First-principles data

GGA-PBEsol gives orthorhombic FeCoNi (Imm2, #44) (in the FeCoPt lattice) a density of states within about 0.2 eV of the Fermi level of 1.405 states/eV per atom, a mean Fermi velocity of 2.115 10⁵ m/s, a spin polarisation near the Fermi level of -76.04 %, a largest spin moment on one atom of 2.753 μB, a Drude plasma energy (mean over directions) of 5.661 eV and a resistivity times mean free path, ρλ (mean over directions) of 7.840 10⁻¹⁶ Ω m².

HSE06@PBE predicts that tetragonal TaO2F (P4/mmm, #123) has a computed band gap of 3.4 eV. As measured, TaO2F (Pm-3m) has an optical gap of 4.1 eV (powder, diffuse reflectance).

r²SCAN gives MgHg3S2Te2 (P3m1) a formation energy of -0.5 eV/atom.

GGA-PBEsol predicts that cubic CSiO4 (F-43m, #216) has an electron effective mass of 0.63 m_e.

CHGNet 0.3.0 (machine-learned potential) gives orthorhombic AsBiO4 (Cmcm, #63) a volume of 16 Å³/atom. In the lab, AsBiO4 (P21/c) shows a volume of 13.35 Å³/atom (diffraction).

GGA-PBE gives monoclinic CsRbLi4Br6 (C2/m, #12) an electron effective mass of 0.36 m_e.

Stillinger-Weber (force field) gives tetragonal Cd4TeSe2S (P-42m, #111) a shear modulus (Hill average) of 29.40 GPa, a Young's modulus (Hill average) of 74.26 GPa, an elastic constant C11 of 84.05 GPa, an elastic constant C12 of 36.56 GPa, an elastic constant C13 of 36.20 GPa and an elastic constant C33 of 83.90 GPa.

r²SCAN predicts that trigonal MgCd2SnO4 (P3m1, #156) (in the MgCd2ZnO4 lattice) has a mean distance to the nearest neighbour of 2.042 Å and a mean distance from the Sn site to its 4 nearest neighbours of 2.212 Å.

SCAN predicts that cubic BaSb2 (Pa-3, #205) (remark: doubtful: it includes the strain energy of another functional's geometry) has an energy relative to the P21/m structure of 542.0 meV/atom.

PET-MAD-S 1.6 (machine-learned potential) gives Cu4Br3Cl (Pm-3m) a volume of 18 Å³/atom.

PBE+U gives monoclinic Gd2Re3Ge2Si2 (P21/c, #14) a lattice constant a of 6.849 Å, a lattice constant b of 6.818 Å, a lattice constant c of 7.091 Å and a β of the conventional cell of 111.1 °.

PBEsol+D3(BJ) predicts that epsilon-InSe (P-6m2) has a computed band gap of 0.3 eV. Measurements on InSe (P-6m2) find a band gap of 1.31 eV (4 K, near-band-edge photoluminescence peak).

GGA-PBEsol predicts that 2H delafossite CuInO2 (under biaxial strain of -1.6% in the (11-20) plane) has a lattice constant a of 3.286 Å, a lattice constant c of 11.35 Å, a density of 6.475 g/cm³, a mean distance to the nearest neighbour of 1.893 Å, a shortest distance from In to its first shell of neighbours of 2.156 Å and a longest distance from In to its first shell of neighbours of 2.183 Å.

GGA-PBEsol gives hexagonal CoCu (P-6m2, #187) a magnetic moment of 0.8 μB/atom.

GGA-PBEsol gives HfNb3O8 (R-3m) a density of 7.941 g/cm³, a mean distance to the nearest neighbour of 2.117 Å, a lattice constant a of 3.584 Å, a lattice constant c of 32.99 Å and a mean distance from the Nb site to its 8 nearest neighbours of 2.144 Å.

GGA-PBEsol gives trigonal Zr5HfCN5 (P3m1, #156) (-1.5% [1-100] uniaxial strain) a density of states within about 0.4 eV of the Fermi level of 0.294 states/eV per atom, an energy relative to the unstrained cell of 3.188 meV/atom and a uniaxial stress, positive in tension of -5.532 GPa.

WC gives Ni2SeO (P4/mmm) (at 2.5 GPa) (remark: doubtful) a magnetic moment of 0.2 μB/atom.

MACE-MPA-0 (machine-learned potential) predicts that cubic NiSiC (F-43m, #216) has a lowest optical phonon at the zone centre (negative if imaginary) of -128.9 cm⁻¹.

GGA-PBE predicts that chalcopyrite CuInSe2 (I-42d) (+0.5% biaxial strain in the (110) plane) has a volume of 26 Å³/atom. Experiment gives unstrained CuInSe2 (I-42d) a volume of 24.30 Å³/atom (293 K, diffraction).

GGA-PBEsol predicts that trigonal Ti2Si3C3Sn2 (P3m1, #156) has a magnetic moment of 0.1 μB/atom.

rev-vdW-DF2 predicts that hexagonal GeSb4Te7 (P-3m1, #164) (under biaxial strain of -1.5% in the (0001) plane) has a volume of 31 Å³/atom.

SevenNet-l3i5 (machine-learned potential) predicts that orthorhombic MnFePtNi (Pmmm, #47) has a bulk modulus of 157 GPa.

HSE03 gives tetragonal PbTi2SnO6 (P4/mmm, #123) a computed band gap of 2.1 eV.

B3LYP gives chalcopyrite CdSiAs2 (I-42d) (+3% biaxial strain in the (001) plane) a computed smallest direct gap of 1.136 eV. As measured, unstrained CdSiAs2 (chalcopyrite, I-42d) has a band gap of 1.55 eV.